| formula | space group | method | r2SCAN volume at 300 K including vibrational effects [Å3/atom] | measured |
|---|---|---|---|---|
| anhydrous zinc sulfate (ZnSO4) | I-4 | r2SCAN, at 300 K with vibrations | 15.14 | ZnSO4 (Pnma): volume 11.55 Å³/atom (diffraction) |